tetragonal KMgSb (potassium magnesium antimonide) (P4/nmm, no. 129) by GW (G₀W₀@r2SCAN) → calculated energy band gap 2.40 eV
monoclinic CaFeOS (P2$_1$, no. 4), (100) biaxial strain, ε = +2.4% by HSE06 → calculated energy band gap 2.91 eV; vs experiment: unstrained CaFeOS (polar hexagonal layered, CaZnOS type, P63mc): band gap = 1.43 eV (powder, diffuse reflectance UV-visible spectroscopy)
tetragonal BaMgO$_2$ (barium magnesium oxide) (P4/nmm, no. 129), at p = 8 GPa by HSE06 → calculated energy band gap 4.27 eV
monoclinic HgZnSe$_2$ (mercury zinc selenide) (Cm, no. 8), at p = 1 GPa by MN12-SX → calculated energy band gap 0.88 eV
MgBi2F8 (C2/m) by BLYP+U → calculated energy band gap 5.03 eV
tetragonal MgScZr$_2$N (magnesium scandium zirconium nitride) (P4/mmm, no. 123), lattice parameters set to MgScTi$_2$N values by HSE06 → calculated energy band gap 0.00 eV
hexagonal Cd$_2$WMoN$_4$ (cadmium tungsten molybdenum nitride) (P$\bar{6}$m2, no. 187), lattice parameters set to Zn$_2$WMoN$_4$ values by PBEsol → calculated energy band gap 0.16 eV
monoclinic intermetallic Zr$_2$CoNi (P2$_1$/m, no. 11), at p = 4 GPa by HISS → calculated energy band gap 0.00 eV
cubic intermetallic TiFeIrIn (F$\bar{4}$3m, no. 216) by HSE06 → calculated energy band gap 1.09 eV
trigonal Ba$_3$As$_2$ (barium arsenide) (P$\bar{3}$m1, no. 164) by BEEF-vdW → calculated energy band gap 0.53 eV
triclinic Y$_2$In$_2$Se$_3$S$_3$ (P1, no. 1) by DD-RSH-CAM → calculated energy band gap 2.23 eV
orthorhombic intermetallic Nb$_2$TaMo (Cmm2, no. 35) by SCAN → calculated energy band gap 0.00 eV
orthorhombic BeZn$_2$S$_3$ (beryllium zinc sulfide) (Imm2, no. 44), at p = 3 GPa by DD-PBE0 → calculated energy band gap 4.35 eV
cubic SrGeCl$_6$ (Fm$\bar{3}$m, no. 225) by HSE06 → calculated energy band gap 3.00 eV
monoclinic Ag$_2$Al$_2$Se$_3$Te (C2, no. 5), -3% biaxial (001) strain at constant perpendicular cell length by MN15 → calculated energy band gap 3.73 eV
tetragonal Si$_7$C (P$\bar{4}$m2, no. 115) by rMS-RPBEl → calculated energy band gap 0.00 eV
CrPt5 (P-62m) by HSE06 (remark: not the ground state) → calculated energy band gap 0.00 eV
Sr2HfSe4 (Pbam), on the lattice of Sr2HfS4 by RS-DDH+SOC → calculated energy band gap 1.59 eV
cubic intermetallic MgCu$_2$In (Fm$\bar{3}$m, no. 225) by HSE06 → calculated energy band gap 0.00 eV
rhombohedral CdCl$_2$ (cadmium chloride) (R$\bar{3}$m, no. 166) by LDA → calculated energy band gap 3.51 eV; vs experiment: CdCl2 (phase not stated): band gap = 6.7 eV (35 K, approximate, onset of interband transition above exciton peak, reflectance)
cubic intermetallic La$_7$In (Fm$\bar{3}$m, no. 225), +4.5% [110] uniaxial strain, lateral dimensions fixed by HISS → calculated energy band gap 0.00 eV
orthorhombic intermetallic TaPd$_2$ (Immm, no. 71) by HISS → calculated energy band gap 0.00 eV
tetragonal Rb$_2$ZrBr$_6$ (rubidium zirconium bromide) (I4/m, no. 87) by HSE06 → calculated energy band gap 3.94 eV
tetragonal BaS$_3$ (barium sulfide) (P$\bar{4}$2$_1$m, no. 113) by HSE06 → calculated energy band gap 2.48 eV; vs experiment: BaS3 (P-421m): band gap = 2.51 eV (nanostructure, diffuse reflectance)